DFT results

Crystal	Space group	Case	lab value	Theory	Remark	Result
AsSe	P21/c	ε = +2% along [010], all other strain components zero	-	HSE06+D3(BJ)	-	calculated lowest direct bandgap 2.282 eV
C16H4Cl4N4	P-1	-0.5% biaxial strain in the (010) plane	-	r2SCAN+D3(BJ)	-	calculated lowest direct bandgap 1.751 eV
SnPb4Se4Te	R3m	-	SnPb4Se4Te (alloy, Fm-3m): band gap = 0.14 eV (300 K, handbook value)	HSE06	-	calculated lowest direct bandgap 0.621 eV
Zn2Sn2BiAsSb2	P1	-	-	OFR2	doubtful: the gap is so narrow that the bands may be crossed or inverted	calculated lowest direct bandgap 0.053 eV
SnC	P63mc	ε = +1.6% along [11-20], all other strain components zero	-	HSE06@PBE	-	calculated lowest direct bandgap 1.450 eV
CdHg3S2Se2	Cmm2	constrained to the Hg3PbS2Se2 lattice	-	LAK	doubtful: it relaxed to a cell whose proportions differ from the given one's by over 8%	calculated lowest direct bandgap 0.331 eV
Mg5SSe4	Immm	-	-	HSE12	-	calculated lowest direct bandgap 2.975 eV; direction-averaged hole mass mh (harmonic mean) 0.553 m_e
Sr2C3	Pnnm	-	-	DD-PBE0	-	calculated lowest direct bandgap 2.530 eV